Simulation summary

MgZnAl4S8 (F-43m) | MACE-MPA-0 (machine-learned potential) | minimum optical phonon frequency ω_min at the Γ point (imaginary modes negative): 121.3 cm⁻¹
cubic BaTiO3 (Pm-3m), +1% biaxial strain parallel to (001) | PBE | density: 5.854 g/cm³ | ⟨dNN⟩: 2.184 Å | minimum first-shell coordination distance d_min of O: 1.999 Å | largest O–ligand distance in the first coordination shell: 2.034 Å | perpendicular strain ε⊥ along the (001) normal: -0.705 %; vs measured: unstrained BaTiO3 (cubic, Pm-3m): density 6.02 g/cm³
HgZnSiS4 (I-4) | PET-OMAD-S (machine-learned potential) | E_f: -0.59 eV atom⁻¹
3R-MoS2 (R3m), -2% biaxial strain in the (0001) plane | PBE+D3(BJ) | perpendicular strain ε⊥ along the (0001) normal: 1.085 %
W2NbCN2 (Pm) | r2SCAN | density: 12.37 g/cm³ | ⟨dNN⟩: 2.047 Å | unit-cell edge length a: 5.110 Å | b: 2.875 Å | unit-cell parameter c: 5.236 Å | lattice parameter β (conventional cell): 119.1 degrees
TaNbO5 (Pm), -1% uniaxial strain parallel to [100] | PBEsol (remark: doubtful) | hole effective mass (harmonic mean over directions): 2.177 m0
CrFeB4 (P-6m2), -2% uniaxial strain along [1-100] | PET-OMat-S (machine-learned potential) | energy difference ΔE with respect to the unstrained lattice: 3.498 meV per atom | longitudinal stress in uniaxial tension (+) or compression (−): -7.227 GPa
FeCoNi2B4 (Pmm2), ordered Pmm2 structure with 20% unlike-atom pairs | PBE | unit-cell edge length a: 2.920 Å | b: 2.990 Å | unit-cell parameter c: 7.325 Å | density: 7.151 g/cm³ | ⟨dNN⟩: 1.951 Å
TiCrCN (P4/mmm) | PBEsol (remark: not the ground state) | N(E) within ~0.2 eV of EF: 0.621 states/eV per atom | Fermi velocity averaged over the Fermi surface: 3.257 10⁵ m/s | spin polarisation of the electronic states near the Fermi level: 50.46 % | max. atomic spin moment ms: 1.733 Bohr magnetons
GeSiO4 (Cmmm), +1.6% uniaxial strain parallel to [100] | PBE | calculated lowest direct band-gap energy E_dir: 3.011 eV
V7PbO12 (C2/m) | r2SCAN | max. atomic spin moment ms: 1.890 Bohr magnetons
In4GaSbAs4 (I-4m2) | PBEsol | E_f: -0.16 eV atom⁻¹
ErNbO4 (I-4m2) | PBEsol | N(E) within ~0.2 eV of EF: 1.067 states/eV per atom | spin polarisation of the electronic states near the Fermi level: -100 % | max. atomic spin moment ms: 2.854 Bohr magnetons
zinc blende GaN (F-43m) | mBJ | CBM effective mass: 0.22 m0; vs measured: electron mass 0.15 m_e (zincblende, band edge)
Hf3ZrTiN5 (Imm2), -1.5% biaxial strain parallel to (001) | PBE | volume: 11.2 Å³ per atom
Hf2ZrSnS8 (P2/m) | PBE+D3(BJ) | E_f: -1.38 eV atom⁻¹
MgFeTi4O8 (F-43m) | MACE-MPA-0 (machine-learned potential) (remark: without LO-TO splitting) | maximum zone-center phonon frequency (no LO-TO splitting): 596 cm⁻¹
zinc blende CdTe | PBE+D3(BJ) | volume: 34.6 Å³ per atom; vs measured: volume 34.01 Å³/atom (diffraction)
cubic antiperovskite Ca3SnO | MACE-MPA-0+D3(BJ) (machine-learned potential) | minimum optical phonon frequency ω_min at the Γ point (imaginary modes negative): 119.5 cm⁻¹
VFeO3 (R32) | SevenNet-l3i5 (machine-learned potential) (remark: without LO-TO splitting) | maximum zone-center phonon frequency (no LO-TO splitting): 712 cm⁻¹
CaCd2Sb2 (P-3m1) | GW (G0W0@PBE) (remark: doubtful: the step to a band edge, which was taken from another method's bands, may not hold here) | calculated lowest direct band-gap energy E_dir: 0.578 eV
SrFCl (P63/mmc), in the unit cell of SrFBr | HSE06 | calculated band gap: 6.86 eV
c-Zr3N4 (I-43d) | PBEsol (remark: without LO-TO splitting) | maximum zone-center phonon frequency (no LO-TO splitting): 651 cm⁻¹
cristobalite-type GeO2 (P41212) | LDA | CBM effective mass: 0.42 m0
Fe6CdO8 (I4/m) | PBE+U | volume: 11.2 Å³ per atom
NaLaSn2O6 (Imm2) | r2SCAN | volume: 12.9 Å³ per atom
WMoS3Se (P3m1), -1.2% biaxial strain parallel to (0001) | HSE06@PBE | calculated lowest direct band-gap energy E_dir: 2.363 eV
Ge3Si3N8 (Pm), +2% biaxial strain parallel to (010) | PBEsol | calculated band gap: 2.84 eV
NaYF4 (R-3m) | HSE06@PBE | calculated lowest direct band-gap energy E_dir: 9.022 eV
C (Fd-3m) | HSEsol | calculated lowest direct band-gap energy E_dir: 6.944 eV; vs measured: smallest direct gap 7.3 eV (diamond)
γ-CuBr (F-43m), +0.8% uniaxial strain parallel to [110] | BLYP | minimum optical phonon frequency ω_min at the Γ point (imaginary modes negative): 104.2 cm⁻¹
YScBi2O6 (R3) | PBEsol | density: 7.378 g/cm³ | ⟨dNN⟩: 2.182 Å | unit-cell edge length a: 5.804 Å | unit-cell parameter c: 14.99 Å | average distance from the Bi site to its 6 nearest neighbors: 2.385 Å